First-principles data

[r2SCAN meta-GGA] Ge2Si5C (space group I-4): a-axis lattice constant = 5.229 Å, cell parameter along the c axis = 10.30 Å
[r2SCAN+rVV10] Ge5Si4Sn (space group I-4m2): theoretical largest energy gap near the Fermi level = 0.390 eV, theoretical energy of the lowest unoccupied state relative to the highest occupied state = 0.390 eV
[vdW-DF2] Hf3S5Se3Ti (space group P3m1), Bi-on-Ti substitution, 1/4 substitution (remark: doubtful: it includes the strain energy of another functional's geometry): ΔE_sub = 3.76 eV
[DFT (PBE)] CSiZr2 (space group Pmc2_1), neutral interstitial H atom, 32 atoms per supercell, pure elements as reference (remark: doubtful: it includes the strain energy of another functional's geometry): defect formation enthalpy ΔHf = 0.23 eV
[DFT (PBEsol)] zirconium hafnium oxide ZrHfO4 (space group P2_1/m), (0 1 0) surface, film thickness 6.9 Å: E_surf = 1.39 J m⁻²
[DFT (PBEsol)] SnSiO4 (space group Cmmm), N substituting for O (4-fold site), 1 in 16: total magnetization of the cell = 0.999 μ_B
[r2SCAN meta-GGA] sodium lithium niobium oxide NaLiNb2O6 (space group R3), N-on-O substitution (3-fold site), 1/24 substitution: theoretical largest energy gap near the Fermi level = 1.503 eV, theoretical energy of the lowest unoccupied state relative to the highest occupied state = 1.051 eV
[DFT (PBE)] MoSiC2 (space group P3m1): density of electronic states g(E) within roughly 0.4 eV on either side of the Fermi level = 0.400 states/eV per atom
[DFT (PBE)] CoSi2, (110) film, about 9 Å thick, with Ti for the outermost Si: density of electronic states g(E) within roughly 0.2 eV on either side of the Fermi level = 0.639 states/eV per atom, largest local spin magnetic moment μ_spin = 0.002 μ_B
[HSE06 hybrid DFT] marcasite-type ruthenium diarsenide(1 0 0) (space group Pnnm), film thickness 13.6 Å (remark: doubtful: the step to a band edge, which was taken from another method's bands, may not hold here): theoretical E_gap = 0.00 eV; vs expt.: bulk RuAs2 (Pnnm): band gap 0.69 eV (powder, temperature-dependent resistivity)
[TPSS] C5GeSi6 (space group Pmm2): density of electronic states g(E) within roughly 0.4 eV on either side of the Fermi level = 0.081 states/eV per atom
[DFT (PBE)] indium monosulfide, 2D sheet: theoretical E_gap = 1.71 eV
[DFT (PBE)] BCZr2(10-10) (space group R-3m), film thickness 4.8 Å: work function φ = 3.50 eV
[LAK] intermetallic LiCdSn (space group P6_3/mmc): density of electronic states g(E) within roughly 0.4 eV on either side of the Fermi level = 0.341 states/eV per atom
[DFT (PBEsol)] Ga3Al2As4Sb (space group R3m), Se substituting for As (site 4 of 4), 25% Se: a-axis lattice constant = 4.148 Å, cell parameter along the c axis = 49.07 Å, average distance from the dopant site to its 4 nearest neighbors = 2.503 Å, change in cell volume per atom = 1.793 %
[r2SCAN meta-GGA] titanium vanadium silicide TiVSi4 (space group P2_1/m): density of electronic states g(E) within roughly 0.4 eV on either side of the Fermi level = 0.437 states/eV per atom
[r2SCAN+D3(BJ)] indium monotelluride (space group P6_3/mmc), 2D sheet, 3-layer stack: electron affinity χ = 4.04 eV
[HSE06 hybrid DFT] zinc selenide, (110) slab, ca. 8 Å thick, outermost selenium exchanged for sulfur: theoretical direct gap Eg,dir = 3.074 eV
[PBE+D3(BJ)] GaInSSe (space group P3m1), 2D sheet, layer count 1: effective mass of electrons = 0.20 m_0
[r2SCAN meta-GGA] zirconium, (0001) slab, ca. 8 Å thick, outermost zirconium exchanged for tantalum: density of electronic states g(E) within roughly 0.2 eV on either side of the Fermi level = 1.561 states/eV per atom
[DFT (PBE)] LiAsF6 (space group R-3), Sn substituting for As, 1 in 4: a-axis lattice constant = 5.358 Å, cell parameter along the c axis = 13.53 Å, average distance from the dopant site to its 6 nearest neighbors = 1.986 Å, change in cell volume per atom = 8.096 %
[DFT-LDA] HfSSe (space group P3m1), 2D sheet, layer count 1 (remark: doubtful): electron affinity χ = 5.24 eV
[r2SCAN meta-GGA] TaZnB4 (space group Pmmm), Cd substituting for Zn, 1 in 4: density of electronic states g(E) within roughly 0.4 eV on either side of the Fermi level = 0.171 states/eV per atom
[DFT (PBE)] zinc-blende HgSe (space group F-43m), (110) surface, 6.6 Å film: electron affinity χ = 4.68 eV
[DFT (PBE)] mercury zinc sulfide Hg2Zn3S5 (space group Cm), neutral S-site vacancy (site 4 of 5), 30 atoms per supercell, pure elements as reference (remark: doubtful: it includes the strain energy of another functional's geometry): defect formation enthalpy ΔHf = 1.65 eV
[DFT (PBE)] intermetallic LaAgAl3(1 0 0) (space group I4mm), film thickness 10.9 Å: work function φ = 3.91 eV
[TPSS] indium gallium arsenide In5GaAs6 (space group Cm): ΔHf = -0.22 eV/atom
[DFT (PBE)] CrBr3 (space group R-3): largest local spin magnetic moment μ_spin = 2.761 μ_B; vs expt.: ordered moment 2.74 μB (for Cr, extrapolated to 0 K, by neutron diffraction, on a powder)
[DFT (PBEsol)] η-MgZn2, Cd-on-Mg substitution, 1/12 substitution: density of electronic states g(E) within roughly 0.4 eV on either side of the Fermi level = 0.252 states/eV per atom
[DFT-LDA] Sb2Se2Te (space group R3m), sheet, 1 layer (remark: doubtful): VBM depth below vacuum = 5.19 eV
[rev-vdW-DF2] Bi2GaSbTe6 (space group Cm): ΔHf = -0.17 eV/atom
[r2SCAN meta-GGA] hafnium zirconium nitride HfZr5N6 (space group P-1), Sc-on-Zr substitution (site 2 of 3), 1/10 substitution: density of electronic states g(E) within roughly 0.4 eV on either side of the Fermi level = 0.301 states/eV per atom